Calculated properties

- orthorhombic CaHfO3 in Pnma, no spin: r2SCAN meta-GGA density 6.97 g/cm³, cohesive energy 7.05 eV/atom
- ThCu2Ge2 in I4/mmm: DFT (PBEsol) density 9.78 g/cm³, energy above competing phases 11 meV/atom, states at Fermi level 0.36 per eV per atom
- BiGa$_{8}$As$_{7}$ in F$\bar{4}$3m, #216: r2SCAN meta-GGA magnetic moment 0.00 μB per atom
- ordered In$_{1.5}$Ga$_{0.5}$O$_{3}$ in Ia$\bar{3}$, #206: r2SCAN meta-GGA depth of the self-trapped hole's level 1.05 eV, hole self-trapping energy 0.35 eV
- Gd2Hf2O7 in Fd-3m: PBEsol ΔSCF, scaled to measurement estimated energy of Ce³⁺'s lowest 4f-5d absorption 3.54 eV
- PbCuSc in P6$_{3}$mc, #186: r2SCAN meta-GGA shear modulus 52 GPa, Young's modulus 129 GPa
- Nb6Pd7 in R-3m: r2SCAN meta-GGA bulk modulus 201 GPa
- Ir$_{2}$Sm$_{2}$Ge(001) slab in Immm, #71: r2SCAN meta-GGA surface energy 1.05 J/m²
- Al2WO6 in P-31m: HSE06 hybrid DFT computed band gap 3.89 eV
- K3Cu3As2 in R-3m, (0001) surface: r2SCAN meta-GGA surface energy 0.28 J/m²
- Ruddlesden–Popper Ti$_{2}$Sr$_{3}$O$_{7}$ in I4/mmm, #139: r2SCAN meta-GGA elongation of the equilibrium shape 1, flatness of the equilibrium shape 1.33, share of the equilibrium shape on its main form of face 40 %, mean surface energy of the equilibrium shape 0.97 J/m², formation energy of a 5 nm particle -3.288 eV per atom, sphericity of the equilibrium shape 0.877
- Zr$_{3}$Th$_{2}$Ge$_{4}$ in Pnma, #62: r2SCAN meta-GGA volume 22.0 Å³ per atom
- Zr$_{5}$HfN$_{3}$(101) slab in C2/m, #12: r2SCAN meta-GGA surface energy 2.13 J/m²
- CuHg2AlS4 in I-4, interstitial Na: a hydrogen-like model (on r²SCAN's band mass) (remark: a hydrogen-like estimate) defect's donor level, below the conduction-band bottom 0.01 eV, defect's deepest level, from the nearer band edge 0.01 eV
- AlCr$_{4}$ in I4/m, #87: r2SCAN meta-GGA largest atomic moment 2.46 μB, magnetisation 0.00 T, lead of parallel spins over the best other order -300 meV per magnetic atom
- Zn2Al2S5 in P21: r2SCAN meta-GGA bulk modulus 47 GPa
- V$_{2}$HfO$_{6}$(001) slab in C2/m, #12, on: cation, u: V 3: r²SCAN+U with 3 eV on V adsorption energy of NH3 on a metal or metalloid ion -0.97 eV
- Ca3Ga4O9 in P-1: HSE06 hybrid DFT magnetic moment 0.00 μB per atom
- InHoTe$_{2}$ in R$\bar{3}$m, #166: r²SCAN+rVV10 volume 32.8 Å³ per atom
- IrNi$_{2}$ in Cmcm, #63: r2SCAN meta-GGA bulk modulus 239 GPa
- WC-type hafnium monosulfide(20$\bar{2}$1) slab: r2SCAN meta-GGA surface energy 1.88 J/m²
- Dy3CoO6 in #36: r2SCAN meta-GGA (remark: 4f moments left out) largest atomic moment 2.70 μB, magnetisation 0.35 T, lead of parallel spins over the best other order 1 meV per magnetic atom
- GaMgAgTe$_{3}$(010) slab in Cm, #8: HSE06, as a correction to r²SCAN+rVV10 ionisation energy by HSE06 5.19 eV, electron affinity by HSE06 at the most stable face 4.05 eV
- (NH3OH)2C4O4N10·H2O in P-1: r²SCAN+rVV10 bulk modulus 26 GPa